{"compound": "ordered Al0.25Ga0.75O", "space_group": "P1", "method": "vdW-DF2", "calculated band gap [eV]": 1.34}
{"compound": "KGaSSe", "space_group": "C2/m", "method": "rVV10", "volume [Å³ per atom]": 26.5}
{"compound": "Sn4S2TeSe", "space_group": "Pm", "method": "DFT-LDA", "formation energy [eV per atom]": -0.42}
{"compound": "YGaAl2N4", "space_group": "Pmm2", "system": "on the lattice of ScGaAl2N4", "method": "GAM", "remark": "without LO-TO splitting", "highest zone-center phonon frequency [cm⁻¹]": 710}
{"compound": "Nb4Ru2Mo3", "space_group": "P-3m1", "method": "mBEEF", "density of states within about 0.2 eV of the Fermi level [states/eV per atom]": 0.601}
{"compound": "Sc2Se2Te", "space_group": "Immm", "method": "HSE06 hybrid DFT", "lowest optical phonon at the zone centre (negative if imaginary) [cm⁻¹]": 48.98}
{"compound": "ordered Zr0.5Ti0.5Ge", "space_group": "P2/m", "method": "r2SCAN meta-GGA", "density [g/cm³]": 6.687, "mean distance to the nearest neighbour [Å]": 2.658, "lattice constant a [Å]": 3.105, "lattice constant b [Å]": 3.757, "lattice constant c [Å]": 6.227, "β of the conventional cell [°]": 103.6}
{"compound": "AgY2Sc", "space_group": "P4/mmm", "system": "on the lattice of MgY2Sc", "method": "HSE06 hybrid DFT", "density of states within about 0.2 eV of the Fermi level [states/eV per atom]": 1.268, "mean Fermi velocity [10⁵ m/s]": 2.005}
{"compound": "Bi2Sb2S2TeSe3", "space_group": "Cm", "method": "r2SCAN+D3(BJ)", "hole mass (harmonic mean over directions) [m_e]": 0.576, "highest zone-centre vibration of the computed cell [cm⁻¹]": 239.4, "energy of mixing from BiSbSTe2 and BiSbSSe2 in the Cm structure [meV/atom]": -6.937}
{"compound": "LaHBrI", "space_group": "R3m", "system": "at 1.5 GPa", "method": "rVV10", "remark": "without LO-TO splitting", "highest zone-center phonon frequency [cm⁻¹]": 977}
{"compound": "Zr4CuZn", "space_group": "P4/mmm", "method": "OFR2", "formation energy [eV per atom]": -0.16}
{"compound": "LaPt2Sn2", "space_group": "I4/mmm", "method": "r2SCAN+SOC", "remark": "doubtful: it includes the strain energy of another functional's geometry", "formation energy [eV per atom]": -0.89}
{"compound": "CsKH2I4", "space_group": "I422", "method": "HSE06 hybrid DFT", "formation energy [eV per atom]": -0.89}
{"compound": "LaGa3Al4", "space_group": "P4/mmm", "method": "HSE12", "calculated band gap [eV]": 0.00}
{"compound": "CsErS2", "space_group": "R-3m", "method": "HSE06 hybrid DFT", "volume [Å³ per atom]": 28.7}
{"compound": "SrCaZn", "space_group": "P4/nmm", "method": "PET-OMat-S (machine-learned potential)", "bulk modulus [GPa]": 20}
{"compound": "PbTe2", "space_group": "Pa-3", "method": "r2SCAN meta-GGA", "calculated smallest direct gap [eV]": 0.815}
{"compound": "Cu2InGaTe2Se2", "space_group": "Fmm2", "method": "DFT (PBEsol)", "volume [Å³ per atom]": 25.4}
{"compound": "Pb4HgTeSe4", "space_group": "I4/m", "method": "DFT-LDA", "density of states within about 0.2 eV of the Fermi level [states/eV per atom]": 0.197}
{"compound": "Au3Zn", "space_group": "P63/mmc", "method": "DFT (PBEsol)", "density of states within about 0.2 eV of the Fermi level [states/eV per atom]": 0.296}
{"compound": "hcp Ru", "system": "-1.5% uniaxial strain along [0001]", "method": "DFT (PBEsol)", "remark": "doubtful", "energy relative to the unstrained cell [meV/atom]": 5.918}
{"compound": "Lu2RuNi3", "space_group": "R-3m", "system": "-1.2% biaxial strain in the (10-10) plane", "method": "DFT (PBEsol)", "remark": "without LO-TO splitting", "highest zone-center phonon frequency [cm⁻¹]": 305}
{"compound": "Ag2VPO6", "space_group": "C2/m", "method": "r2SCAN meta-GGA", "volume [Å³ per atom]": 12.2, "measured": "volume 12.33 Å³/atom (diffraction)"}
{"compound": "MgZn4Se3Te2", "space_group": "R3m", "system": "+2% biaxial strain in the (0001) plane, other dimensions held", "method": "HSE06 hybrid DFT", "mean distance to the nearest neighbour [Å]": 2.551, "shortest distance from Te to its first shell of neighbours [Å]": 2.651, "longest distance from Te to its first shell of neighbours [Å]": 2.815}
{"compound": "Ti2Mo", "space_group": "Fmmm", "method": "PET-OMat-S (machine-learned potential)", "volume [Å³ per atom]": 16.6}
{"compound": "Pt2CuAl", "space_group": "Pmmm", "method": "PET-MAD-S 1.6 (machine-learned potential)", "lowest optical phonon at the zone centre (negative if imaginary) [cm⁻¹]": 91.25}
{"compound": "ordered SiS1.5Se0.5", "space_group": "P1", "method": "r2SCAN+D3(BJ)", "calculated band gap [eV]": 2.83}
{"compound": "InAl2As2Sb", "space_group": "Cm", "method": "MACE-MPA-0 (machine-learned potential)", "transverse speed of sound in a polycrystal [km/s]": 2.332, "elastic Debye temperature [K]": 258.2}
{"compound": "TiVCo2Sb2", "space_group": "P-4m2", "method": "r2SCAN meta-GGA", "density of states within about 0.2 eV of the Fermi level [states/eV per atom]": 0.419, "spin polarisation near the Fermi level [%]": 98.73, "largest spin moment on one atom [μB]": 1.609}
{"compound": "Ca2HfZrSbP3", "space_group": "Pm", "system": "+1% biaxial strain in the (001) plane, other dimensions held", "method": "HSE03+SOC", "density of states within about 0.2 eV of the Fermi level [states/eV per atom]": 0.117, "energy relative to the unstrained cell [meV/atom]": 2.492, "mean in-plane stress, positive in tension [GPa]": 1.736}
{"compound": "V2Se3", "space_group": "R-3c", "method": "PBEsol+SOC", "remark": "not the ground state; doubtful", "calculated band gap [eV]": 0.00}
{"compound": "La4S2TeSeH4", "space_group": "C2/m", "system": "+2.4% biaxial strain in the (001) plane", "method": "r2SCAN meta-GGA", "volume [Å³ per atom]": 20.5}